Calculated properties

With G0W0 with spin-orbit coupling, we obtain for NbTaLi₂O₆ (R3) a computed band-gap energy of 5.50 eV.

With DFT-HSE06, we obtain for AlCuCoTa (F4̄3m) a computed band-gap energy of 0.00 eV.

Calculations on WSrO₄ (P2₁/c) with r²SCAN+U yield a computed band-gap energy of 4.14 eV.

Calculations on Rb₃P₆N₁₁ (P4bm) with DFT-PBEsol yield a computed band-gap energy of 1.82 eV.

With DFT-HSE06, we obtain for Al₂HgSiSb₄ (I4̄) a computed band-gap energy of 0.74 eV.

With DFT-HSE06, we obtain for (H3O)NO3 (Pna21) a computed band-gap energy of 5.91 eV.

Calculations on ZrKRbTe₃ (C2/m) with DFT-HSE06 yield a computed band-gap energy of 1.77 eV.

Calculations on YBi5Ti3MoO18 (P1) with DFT-HSE06 yield a computed band-gap energy of 2.89 eV.

With DFT-HSE06, we obtain for YGeAsO₆ (P312) a computed band-gap energy of 5.97 eV.

With DFT-HSE06, we obtain for BiCd2BF4 (C2) a computed band-gap energy of 1.55 eV.

With DFT-HSE06, we obtain for Rh₂CaO₄ (Pnma) a computed band-gap energy of 2.75 eV.

Calculations on SnSr₃S₄ (R3m) with DFT-HSE06 yield a computed band-gap energy of 1.57 eV.

With DFT-r2SCAN, we obtain for MnRh2O4 (Fd-3m) a computed band-gap energy of 1.18 eV.

Calculations on GaLuO₃ (R3̄c) with DFT-r2SCAN yield a computed band-gap energy of 3.33 eV.

With DFT-r2SCAN, we obtain for spinel Sc₂MgS₄ a computed band-gap energy of 1.99 eV. In the lab, it shows a band gap of 3.0 eV (powder, 300 K, optical).

With DFT-HSE06, we obtain for Hf₂ON₂ (P1) a computed band-gap energy of 3.07 eV.

Calculations on GeSi (P-3m1) with DFT-HSE06 yield a computed band-gap energy of 0.75 eV. As measured, Si0.5Ge0.5 (alloy, amorphous) has an optical gap of 1.43 eV (film, hydrogenated a-Si,Ge:H, about 50 at.% Ge, magnetron sputtered, Tauc plot).

Calculations on AgSrTeF (P4/nmm) with DFT-HSE06 yield a computed band-gap energy of 2.22 eV.

Calculations on Bi₂O₃ (Ia3̄) with DFT-HSE06 yield a computed band-gap energy of 2.72 eV. As measured, Bi2O3 (phase not stated) has a band gap of 2.8 eV (n-type).

With DFT-HSE06, we obtain for GaAl3N4 (P63mc) a computed band-gap energy of 4.95 eV. In the lab, Al0.75Ga0.25N (alloy, wurtzite, P63mc) shows a band gap of 5.25 eV (film, 300 K, deep-UV photoluminescence).

Calculations on IrRhMgS₄ (Imma) with DFT-HSE06 yield a computed band-gap energy of 1.58 eV.

With r²SCAN+rVV10, we obtain for Hg4ZnBr10 (R-3m) a computed band-gap energy of 2.11 eV.

With r²SCAN+rVV10, we obtain for HfAs₂S₂ (P3̄m1) a computed band-gap energy of 0.00 eV.

Calculations on ZnF2 (Pa-3) with DFT-HSE06 yield a computed band-gap energy of 6.09 eV. Experimentally, ZnF2 (P42/mnm) has a band gap of 7.0 eV.